According to r2SCAN meta-GGA, C₁₂Lu₂Zr₁₁ (R-3m) has a V/N of 13.9 Å3/atom. According to r2SCAN meta-GGA, CuKSe₂TeZr (P2₁/m) has a V/N of 26.7 Å3/atom. According to r2SCAN meta-GGA, B₂Ir₅Mg₂Zn (P4/mbm) has a V/N of 12.9 Å3/atom. According to r2SCAN meta-GGA, Li₇O₂₄Ta₇W (R3) has a V/N of 10.8 Å3/atom. According to r2SCAN+rVV10, Al₃As₆In₄LiTe₂ (P-4m2) has a V/N of 26.9 Å3/atom. In experiments on KNiP3O9 (R3), the volume is 14.58 Å³/atom (diffraction). According to r2SCAN+U+rVV10, KNiP3O9 (R3) has a V/N of 14.4 Å3/atom. According to r2SCAN+rVV10, Bi16CrMoSb14Te48 (Cm) has a V/N of 33.6 Å3/atom. At the HSE06 hybrid DFT level, orthorhombic perovskite O₃ScY shows a V/N of 12.2 Å3/atom. At the r2SCAN+U+rVV10 level, AlNaNi₂O₆ (C2/m) shows a V/N of 11.1 Å3/atom. At the r2SCAN meta-GGA level, AlLaO₄Sr (I4mm) shows a V/N of 12.7 Å3/atom. According to r2SCAN+rVV10, ClGaHgS₂ (I-4) has a V/N of 24.6 Å3/atom. At the r2SCAN+rVV10 level, Ag₄AsCd₂In₇Li₆S₂₀ (I-4) shows a V/N of 22.9 Å3/atom.